Within r²SCAN+rVV10, MoH5C9O3F3 (P1) is found to have a volume of 11.5 Å³/atom. In experiments on it, the volume is 12.06 Å³/atom (123 K, diffraction). Ca2NiFeN2 (Pmmm, no. 47) was studied in DFT-r2SCAN, where its volume equals 15.1 Å³/atom. ScNi2SiH (Cmcm, no. 63) was studied in DFT-r2SCAN, where its volume equals 11.4 Å³/atom. Am3N2 (P-3m1) was studied in r²SCAN+rVV10, where its volume equals 19.4 Å³/atom.